DFT results

formula	space group	system	theory	remark	result	observed
hexagonal PdMoGe	P-62m	-	RPBE	-	density of states within about 0.2 eV of the Fermi energy 0.870 states/eV per atom	-
tetragonal PbAgLiN2	P-4m2	-	PBE	-	V/N 16 Å3/atom	-
hexagonal silicon disulfide	P6222	-	PBE	-	electron effective mass m* 0.31 m₀	-
monoclinic FeCrB8	C2/m	-	PET-OMat-S (machine-learned potential)	-	softest optical mode frequency at q = 0 (negative if unstable) 233.5 1/cm	-
orthorhombic CoBaSO	Cmcm	-	MACE-MPA-0 (machine-learned potential)	-	V/N 20 Å3/atom	-
CuPt-ordered In0.5Ga0.5Sb	-	under 8 GPa pressure	PBEsol	-	V/N 28 Å3/atom	-
MnP-type FeP	Pnma	-	PW91	-	magnetic moment per atom 0.0 μB/atom	-
tetragonal ordered PbZr0.5Ti0.5O3	P4mm	-0.75% [100] uniaxial strain	PBEsol	doubtful	electron effective mass m* 0.83 m₀	-
pyrochlore Mn2In2O7	-	magnetic moments reversed on every other (001) plane	HSE06	-	calculated Eg^dir 2.810 eV; max. atomic spin moment ms 2.967 μ_B	-
hexagonal GaAu2Gd2P	P-6m2	under 8 GPa pressure	r2SCAN	-	V/N 20 Å3/atom	-
cubic ordered Ta0.5Nb0.5Co2	F-43m	+2% [001] uniaxial strain	SCAN	-	magnetic moment per atom 1.0 μB/atom	-
tetragonal Al2InSc3N6	P4mm	(001) in-plane biaxial strain of -0.8%	PET-MAD-S 1.6 (machine-learned potential)	-	softest optical mode frequency at q = 0 (negative if unstable) -39.68 1/cm	-
TaMo2N3	P-6m2	-	PBEsol	-	enthalpy of formation -0.8 eV/atom	-
Ge2SbAsTe5	P3m1	-2.4% uniaxial strain along [1-100], other dimensions held	rev-vdW-DF2	-	mean NN distance 2.914 Å; shortest Sb–neighbor distance in the first coordination shell 2.985 Å; distance from antimony to the furthest atom in its first coordination sphere 3.170 Å	-
CO2	P3221	at 10 GPa	HSE06@PBE	-	calculated electronic band gap 8.7 eV	-
hexagonal Na3Sb	P63/mmc	at 1.5 GPa	CHGNet 0.3.0 (machine-learned potential)	-	V/N 28 Å3/atom	Na3Sb (P63/mmc) at ambient pressure: volume 29.48 Å³/atom (diffraction)
YAlPAs	Pmm2	-	PW91	-	V/N 27 Å3/atom	-
tetragonal ScMgKN2	P-4m2	+0.8% [001] uniaxial strain	PBE+rVV10L	-	softest optical mode frequency at q = 0 (negative if unstable) 52.29 1/cm	-
hexagonal NiGdP	P63/mmc	-	PBE+U	-	max. atomic spin moment ms 6.950 μ_B	-
orthorhombic Ti3TaSi4	Pmmm	-1.6% [100] uniaxial strain	PBEsol	-	distance from titanium to the furthest atom in its first coordination sphere 2.906 Å; mean lateral strain ε_lat 0.533 %	-
VNbCN	P3m1	-	PBEsol	without LO-TO splitting	maximum zone-center phonon frequency (no LO-TO splitting) 740 1/cm	-
diamond cubic silicon	Fd-3m	-	r2SCAN	-	νH 0.213; theoretical Vickers hardness (Hv, empirical model) 10.32 GPa; isotropic aggregate VP 9.018 km/s; isotropic aggregate VS 5.444 km/s; Debye temperature from elastic wave velocities 657.6 K	Poisson's ratio 0.22 (298 K), Knoop hardness 1150 kgf/mm², or 11.28 GPa (diamond, 300 K), longitudinal speed of sound 9101 m/s, transverse speed of sound 5.33 km/s, Debye temperature 645 K (compiled low-temperature limit)
tetragonal MgKCsS2	P-4m2	-	PBEsol	-	Voigt–Reuss–Hill shear modulus 8.51 GPa; isotropic Young's modulus in the Voigt–Reuss–Hill (VRH) scheme 23.30 GPa; C11 36.65 GPa; C12 32.63 GPa; C13 18.96 GPa	-
GeSb2Se2Te2	-	sheet, +1.5% biaxial strain in its plane	PBE	-	calculated Eg^dir 0.539 eV	-
SiC	P-6m2	-	GFN1-xTB (tight binding)	-	density of states within about 0.2 eV of the Fermi energy 0.405 states/eV per atom; Fermi velocity averaged over the Fermi surface 5.684 10⁵ m/s; E − E(P3m1) 861.5 meV per atom	-
cubic TiPbBa2O6	Fm-3m	-	PBEsol	-	calculated Eg^dir 1.641 eV	-
rhombohedral Bi2SnS6	R3	(0001) in-plane biaxial strain of +2%	PBE+D3(BJ)	-	calculated electronic band gap 0.0 eV	-
monoclinic ordered MgS0.25Se0.25Te0.5	Pm	under 1.5 GPa pressure	HSE06@PBE	-	calculated Eg^dir 2.753 eV	-
Cs2MnSnTe4	Fddd	+1.2% uniaxial strain along [010]	BLYP	-	electron effective mass m* 0.31 m₀	-
trigonal Co2FeSi6	P-3m1	+1% [0001] uniaxial strain	PBE	-	calculated electronic band gap 0.0 eV	-
monoclinic Fe2BiSbO6	Cm	(100) in-plane biaxial strain of -2%	PBE	-	V/N 14 Å3/atom	-
ScB3N4	Imm2	on the lattice of AlB3N4	PBE+D3(BJ)	-	mean NN distance 1.530 Å; average of the 3 shortest interatomic distances from the Sc site 1.960 Å	-